anatase-type ZrO$_{2}$
functional: r2SCANh
remark: without LO-TO splitting
highest phonon wavenumber at q = 0 (without LO–TO splitting): 626 cm^-1
experiment: ZrO2 (monoclinic, P21/c): highest zone-centre phonon 757 cm⁻¹ (highest Raman-active mode, Raman spectroscopy)

ZnAg$_{2}$GeS$_{4}$ [Pc, No. 7]
functional: r2SCAN
remark: without LO-TO splitting
highest phonon wavenumber at q = 0 (without LO–TO splitting): 384 cm^-1

rock-salt BaO [Fm-3m]
functional: PBE0
remark: without LO-TO splitting
highest phonon wavenumber at q = 0 (without LO–TO splitting): 100 cm^-1
experiment: highest zone-centre phonon 146 cm⁻¹ (infrared TO mode)

GaLi$_{3}$Cs$_{2}$O$_{4}$ [Ibam, No. 72]
functional: r2SCAN
remark: without LO-TO splitting
highest phonon wavenumber at q = 0 (without LO–TO splitting): 635 cm^-1

orthorhombic Sm3AlS6 [Cmc21]
functional: r2SCAN
remark: without LO-TO splitting
highest phonon wavenumber at q = 0 (without LO–TO splitting): 456 cm^-1

ScBiO$_{4}$ [P2/c, No. 13]
functional: HSE06
remark: without LO-TO splitting
highest phonon wavenumber at q = 0 (without LO–TO splitting): 699 cm^-1

MgZn2O3 [Imm2]
functional: r2SCAN
remark: without LO-TO splitting
highest phonon wavenumber at q = 0 (without LO–TO splitting): 545 cm^-1

MoCu$_{2}$O$_{5}$ [C2/m, No. 12]
functional: HSE06
remark: without LO-TO splitting
highest phonon wavenumber at q = 0 (without LO–TO splitting): 982 cm^-1

V$_{3}$Sc$_{2}$O$_{8}$ [C2, No. 5]
functional: r2SCAN
remark: without LO-TO splitting
highest phonon wavenumber at q = 0 (without LO–TO splitting): 651 cm^-1

MoSc$_{2}$O$_{6}$ [P321, No. 150]
functional: PBE0
remark: without LO-TO splitting
highest phonon wavenumber at q = 0 (without LO–TO splitting): 845 cm^-1

Ga$_{5}$Sc$_{3}$O$_{12}$ [Ia-3d, No. 230]
functional: r2SCAN
remark: without LO-TO splitting
highest phonon wavenumber at q = 0 (without LO–TO splitting): 795 cm^-1

AgCdAlTe3 [I-42d]
functional: r2SCAN
remark: without LO-TO splitting
highest phonon wavenumber at q = 0 (without LO–TO splitting): 318 cm^-1